crystal, symmetry, case, method, remark, result, experiment
Ni2GeSi, Pmc21, +2.25% shear strain between [010] and [001], DFT-PBE, -, mean distance to the nearest neighbour 2.317 Å; shortest distance from Si to its first shell of neighbours 2.276 Å; longest distance from Si to its first shell of neighbours 2.797 Å, -
cubic scandium nitride, -, "biaxial ε∥ = +2%, (001) plane", SevenNet-l3i5 (machine-learned potential), -, lowest optical phonon at the zone centre (negative if imaginary) 271.4 cm⁻¹, -
molybdenum, Im-3m, -, r2SCAN+rVV10, -, density of states within about 0.2 eV of the Fermi level 0.559 states/eV per atom; mean Fermi velocity 8.422 10⁵ m/s; shear modulus (Hill average) 130.5 GPa; Young's modulus (Hill average) 338.9 GPa; elastic constant C11 505.0 GPa; elastic constant C12 167.2 GPa, "shear modulus 126 GPa (polycrystal, 293 K), Young's modulus 324 GPa (bcc, 298 K), C11 460 GPa (bcc, single crystal, 298 K), C12 176 GPa (bcc)"
Pb2ZrHfO6, Cm, -, revPBE, doubtful: it includes the strain energy of another functional's geometry, energy of formation -2.35 eV per atom, -
IrCo3GeSi3, R3, -, PW91, -, calculated band gap 0.00 eV, -
MoSeO4, P2/m, at 2.5 GPa, DFT (LDA), -, net moment 0.00 μB per atom, -
AgZn, R-3m, -, DFT-r2SCAN, -, longitudinal speed of sound in a polycrystal 3.918 km/s; transverse speed of sound in a polycrystal 1.723 km/s; elastic Debye temperature 230.7 K, "AgZn (Pm-3m): Debye temperature 217.1 K (polycrystal, calorimetric, adiabatic calorimetry)"
NiAs-type IrSn, -, -, SCAN, -, density of states within about 0.2 eV of the Fermi level 0.375 states/eV per atom; mean Fermi velocity 7.938 10⁵ m/s, -
pyrochlore Y2Hf2O7, Fd-3m, -, DFT-PBE, -, calculated smallest direct gap 3.184 eV, -
Ca3Cu2O4Cl2, I4/mmm, -, rev-vdW-DF2, -, calculated band gap 0.00 eV, "band gap 1.4 eV (single crystal, 77 K, scanning tunnelling spectroscopy)"
KYS2, R-3m, +1.5% strain applied along the [1-100] axis, MACE-MPA-0 (machine-learned potential), -, "energy relative to the unstrained cell 1.354 meV/atom; uniaxial stress, positive in tension 1.104 GPa", -
WSSe, -, "sheet, -0.5% biaxial strain in its plane", HSE06@PBE, -, calculated band gap 2.25 eV, -